Q: What does DFT-LDA give for LuIn$_3$ (111) (Pm-3m) (film thickness 7.7 Å)?
A: The average nearest-neighbour interatomic distance is 3.104 Å, the height difference between the highest and lowest nuclei in the film is 5.442 Å and the shortest interatomic distance is 3.071 Å.

Task: estimate the DFT (PBEsol) result for Pd (Fm-3m).
Answer: average DOS within approximately ±0.2 eV of the Fermi level 2.138 states/eV per atom and Fermi velocity averaged over the Fermi surface 2.963 10⁵ m/s

Task: estimate the PET-OMat-S (machine-learned potential) result for hcp silver (11-20) (film thickness 5.9 Å).
Answer: surface energy per unit area 0.83 J/m²
Experiment gives Ag (Fm-3m) a mean surface energy of 1.14 J/m².

Task: estimate the MACE-MPA-0 (machine-learned potential) result for spinel cadmium chromium selenide.
Answer: cell volume per atom 23.2 Å³ per atom
In experiments on it, the volume is 22.07 Å³/atom (diffraction).

Task: estimate the DFT (PBE) result for a neutral B interstitial in Hf3TiC4 (R-3m) (32-atom cell).
Answer: maximum host-atom displacement 0.463 Å

Q: What does PET-OMat-S (machine-learned potential) give for vanadium monoselenide (11-20) (P6$_3$/mmc) (film thickness 7.3 Å) (remark: not the ground state)?
A: The surface energy per unit area is 0.69 J/m².

Q: What does WC give for the (001) surface of CoNi4 (C2/m) (15.7 Å film) (remark: doubtful: it includes the strain energy of another functional's geometry)?
A: The surface energy per unit area is 3.01 J/m².

Q: What does revTPSS give for a sheet of β-indium monoselenide (2 layers thick)?
A: The ionisation energy is 5.75 eV.